Calculated properties

| compound | symmetry | system | theory | remark | result | expt. |
|---|---|---|---|---|---|---|
| Heusler ScCu2In | Fm-3m, no. 225 | - | DFT-PBEsol | - | elastic stiffness coefficient c44 81.12 GPa; polycrystalline Poisson's ratio ν (Hill average) 0.302; polycrystalline longitudinal sound velocity 4.919 km s⁻¹; S-wave velocity of the polycrystalline material 2.621 km s⁻¹; θD from elastic constants 348.6 K | - |
| AlB2-type YB2 | P6/mmm | - | DFT-PBEsol | - | lattice constant a 3.275 Å; c-axis lattice parameter 3.821 Å; volumetric mass density 5.172 g/cc; nearest-neighbor distance averaged over all atoms 2.156 Å | a = 3.304, c = 3.843 Å (polycrystal, X-ray diffraction), density 5.07 g/cm³ (AlB2 type, calculated from lattice constants, X-ray density) |
| ordered Cs0.25K0.75Br | Pm-3m, no. 221 | - | PET-OMAD-S (machine-learned potential) | - | average volume per atom 38.8 A^3/atom | - |
| RuAgCu2 | I-4m2 | - | DFT-PBEsol | without LO-TO splitting | highest-frequency Γ mode without LO–TO splitting 241 1/cm | - |
| In2AlN3 | I-4m2, no. 119 | - | HSE06@PBE | - | calculated direct gap Eg,dir 1.516 eV | - |
| wurtzite BN | - | - | DFT-HSE06 | - | calculated electronic band gap 6.56 eV | BN (phase not stated): band gap 6.4 eV (300 K, indirect) |
| ringwoodite (Mg2SiO4) | - | at 7.5 GPa | revTPSS | - | average volume per atom 9.1 A^3/atom | Mg2SiO4 (Fd-3m) at ambient pressure: volume 9.36 Å³/atom (diffraction) |
| β-Sn | - | biaxial ε∥ = +1.5%, (001) plane | DFT-r2SCAN | - | average DOS within approximately ±0.2 eV of the Fermi level 0.457 states/eV per atom; mean carrier speed at the Fermi energy 13.22 10⁵ m/s; Drude plasma energy ħω_p averaged over directions 9.001 eV; ħω_p,ab 9.280 eV; c-axis unscreened plasma energy 8.416 eV; direction-averaged ρλ 8.755 10⁻¹⁶ Ω m² | - |